Calculated properties

DFT (PBEsol) run on Ba2OS (R-3m), -1% biaxial strain in the (0001) plane finished: lattice parameter a = 4.107 Å, length of lattice vector c = 20.80 Å, ρ_calc = 5.289 g/cm³, average distance from each atom to its closest neighbor = 2.876 Å, minimum distance from Ba to its nearest neighbors = 2.808 Å, largest Ba–ligand distance in the first coordination shell = 3.079 Å
DFT (PBE) run on La₃FeAl₂O₉ (P4/mmm) finished: lattice parameter a = 3.820 Å, length of lattice vector c = 11.54 Å, ρ_calc = 6.614 g/cm³, average distance from each atom to its closest neighbor = 2.066 Å
DFT (PBEsol) run on PdPtTe₂ (P3̄m1), +2.4% strain applied along the [11̄00] axis finished: lattice parameter a = 4.234 Å, length of lattice vector c = 5.581 Å, ρ_calc = 10.89 g/cm³, average distance from each atom to its closest neighbor = 2.761 Å, minimum distance from Pt to its nearest neighbors = 2.751 Å, largest Pt–ligand distance in the first coordination shell = 2.825 Å
DFT (PBE) run on Co2AuBi (P21), at 4 GPa finished: lattice parameter a = 4.858 Å, lattice constant b = 5.240 Å, length of lattice vector c = 5.238 Å, ρ_calc = 13.17 g/cm³, average distance from each atom to its closest neighbor = 2.516 Å, mean distance between the gold site and the 13 closest atoms = 2.989 Å
DFT (PBEsol) run on SnSiO₄ (Cmmm), -0.75% isotropic strain within the (001) plane finished: lattice parameter a = 6.228 Å, lattice constant b = 6.389 Å, length of lattice vector c = 2.972 Å, ρ_calc = 5.920 g/cm³, average distance from each atom to its closest neighbor = 1.833 Å, minimum distance from Si to its nearest neighbors = 1.747 Å
DFT (PBEsol) run on SnGe3O8 (Immm) finished: lattice parameter a = 5.948 Å, lattice constant b = 6.345 Å, length of lattice vector c = 6.444 Å, ρ_calc = 6.345 g/cm³, average distance from each atom to its closest neighbor = 1.906 Å
DFT-LDA run on columbite-type CaNb₂O₆ finished: lattice parameter a = 14.85 Å, lattice constant b = 5.639 Å, length of lattice vector c = 5.153 Å, ρ_calc = 4.955 g/cm³, average distance from each atom to its closest neighbor = 1.905 Å, minimum distance from O to its nearest neighbors = 1.782 Å; vs observed: a = 14.926, b = 5.752, c = 5.204 Å (diffraction, on the paper's own axes), density = 4.79 g/cm³ (fersmite, natural mineral, about 6 wt% rare-earth oxides and 2 wt% TiO2)
DFT (r2SCAN) run on Ni₃B (Pnma), +1.2% strain applied along the [010] axis finished: lattice parameter a = 5.129 Å, lattice constant b = 6.635 Å, length of lattice vector c = 4.323 Å, ρ_calc = 8.437 g/cm³, average distance from each atom to its closest neighbor = 2.006 Å, minimum distance from B to its nearest neighbors = 2.005 Å; vs observed: Ni3B (Pnma): a = 5.222, b = 6.617, c = 4.392 Å (polycrystal, 293 K, Guinier powder X-ray diffraction, on the paper's own axes); unstrained Ni3B (Pnma): density = 8.17 g/cm³ (298 K)